## hexagonal MgPb intermetallic (P-6m2)
revTPSS results
remark: doubtful
mean Fermi velocity: 11.65 10⁵ m/s

## rhombohedral CdZnSSe (R3m)
HSE06@PBE results
theoretical smallest direct gap: 1.941 eV
experimental value: Cd0.5Zn0.5S0.5Se0.5 (wurtzite, P63mc): band gap = 2.45 eV (film, 300 K, optical transmission)

## cubic strontium cobalt silicide Sr3Co4Si4 (I-43m)
PBE results
lattice constant a: 7.338 Å

## defect chalcopyrite cadmium aluminum selenide (I-4), +0.8% biaxial strain in the (001) plane
PBE0@PBE results
theoretical band gap: 3.7 eV
experimental value: unstrained CdAl2Se4 (I-4): band gap = 2.95 eV (single crystal, 295 K, transmittance and reflectance)

## trigonal Rb5Ag3 intermetallic (P3m1), on the lattice of K5Ag3
PBE results
density of states within about 0.2 eV of the Fermi level: 0.528 states/eV per atom

## hexagonal MoSSe (P6_3mc), +2.4% biaxial strain in the (0001) plane, other dimensions held
LDA (VWN) results
theoretical band gap: 0.6 eV
experimental value: MoSSe (P3m1): optical gap = 1.68 eV (film, 1 layer, photoluminescence)

## monoclinic Ge2Sb2Se5 (Cm)
HSE03 results
remark: doubtful: the gap is so narrow that the bands may be crossed or inverted
theoretical smallest direct gap: 0.341 eV

## delta3-molybdenum mononitride, -1% biaxial strain in the (0001) plane
PBE results
volume: 10 Å³ per atom
experimental value: unstrained MoN (P63mc): volume = 10.01 Å³/atom (diffraction)

## orthorhombic vanadium(III) oxide chloride (Pmmn), +2.25% biaxial strain in the (001) plane
r²SCAN+D3(BJ) results
largest spin moment on one atom: 1.544 μB
energy relative to the unstrained cell: 10.01 meV/atom
mean in-plane stress, positive in tension: 4.305 GPa
experimental value: unstrained VOCl (Pmmn): ordered moment = 1.3 μB (for V, 2 K, neutron powder diffraction)

## monoclinic tantalum vanadium oxide Ta3VO10 (Pm), at 15 GPa
PBEsol results
theoretical smallest direct gap: 1.831 eV

## hexagonal ordered Na0.75Li0.25S (P-6m2), -2% uniaxial strain along [0001]
PBEsol results
energy relative to the unstrained cell: 1.377 meV/atom
uniaxial stress, positive in tension: -1.024 GPa

## cubic ordered InSb0.75P0.25 (P-43m)
MACE-MPA-0+D3(BJ) (machine-learned potential) results
bulk modulus: 48 GPa

## rutile tungsten dioxide (P4_2/mnm)
HSE03 results
theoretical band gap: 0.0 eV

## tetragonal Ba3Pb2 intermetallic (P4_32_12)
LDA results
formation energy: -0.7 eV per atom

## monoclinic ordered Hf0.25Ti0.75N (C2/m), -1.2% biaxial strain in the (100) plane
SevenNet-0 (machine-learned potential) results
energy relative to the unstrained cell: 3.167 meV/atom
mean in-plane stress, positive in tension: -4.158 GPa

## zinc-blende GeC (F-43m), +3.6% uniaxial strain along [111]
GW (G0W0@PBE) results
theoretical band gap: 2.2 eV

## trigonal tin silicide SnSi5 (P3m1), on the lattice of GeSi5
LDA results
bulk modulus: 114 GPa

## trigonal HfSSe (P3m1), +1.5% uniaxial strain along [1-100]
GW (G0W0@PBE) results
theoretical smallest direct gap: 2.390 eV

## cubic tin(IV) sulfide (Pa-3)
PBE results
volume: 22 Å³ per atom

## trigonal SnTa4C3Ge2 (P3m1)
r2SCAN results
density of states within about 0.2 eV of the Fermi level: 0.452 states/eV per atom

## cubic niobium metal (Fm-3m)
LAK results
volume: 20 Å³ per atom
experimental value: Nb (Im-3m): volume = 18.56 Å³/atom (diffraction)

## orthorhombic sodium cobalt oxide (Pmmn)
mBJ results
largest spin moment on one atom: 1.687 μB

## rutile-type zirconium dioxide
PBE results
remark: doubtful: it includes the strain energy of another functional's geometry
energy relative to the P21/c structure: 49.06 meV/atom

## tetragonal TiRuIrAl intermetallic (P4mm), +1.2% biaxial strain in the (110) plane
PBEsol results
lattice constant a: 3.042 Å
lattice constant c: 6.055 Å
density: 10.91 g/cm³
mean distance to the nearest neighbour: 2.593 Å
shortest distance from Ti to its first shell of neighbours: 2.577 Å
longest distance from Ti to its first shell of neighbours: 3.113 Å